{"formula": "CuCoO4", "sg": "Amm2", "xc": "DFT-LDA", "cell volume per atom [Å3/atom]": 8.6}
{"formula": "Au2HgInSn", "sg": "P-6m2", "xc": "GGA-PBEsol", "cell volume per atom [Å3/atom]": 22.8}
{"formula": "Nb4Ta2C3", "sg": "C2/m", "case": "C2/m order with 39% unlike pairs", "xc": "GGA-PBE", "cell volume per atom [Å3/atom]": 14.2}
{"formula": "Ge2SiN4", "sg": "I-42d", "xc": "GGA-PBEsol", "cell volume per atom [Å3/atom]": 10.8}
{"formula": "In2PSb", "sg": "P3m1", "case": "at 2 GPa", "xc": "SevenNet-0 (machine-learned potential)", "cell volume per atom [Å3/atom]": 30.0}
{"formula": "CoCu3", "sg": "Cmmm", "case": "-1.5% biaxial strain in the (001) plane", "xc": "MEAM (force field)", "cell volume per atom [Å3/atom]": 11.6}
{"formula": "Pt2Zn3", "sg": "P63/mmc", "xc": "GGA-PBEsol", "cell volume per atom [Å3/atom]": 16.8}
{"formula": "NiFe2NO", "sg": "I4mm", "case": "-1.6% biaxial strain in the (100) plane", "xc": "GGA-PBE", "cell volume per atom [Å3/atom]": 10.1}
{"formula": "Ge5C7", "sg": "Cm", "xc": "GFN1-xTB (tight binding)", "cell volume per atom [Å3/atom]": 11.5}
{"formula": "Cd2BaSb2", "sg": "P-3m1", "xc": "r²SCAN", "cell volume per atom [Å3/atom]": 32.8}
{"formula": "Mn", "sg": "P4_132", "xc": "GGA-PBE", "cell volume per atom [Å3/atom]": 10.9, "experiment": "Mn (I-43m): volume 12.20 Å³/atom (diffraction)"}
{"formula": "rock-salt SrSe", "sg": "Fm-3m", "xc": "GGA-PBE", "cell volume per atom [Å3/atom]": 31.1, "experiment": "volume 30.23 Å³/atom (diffraction)"}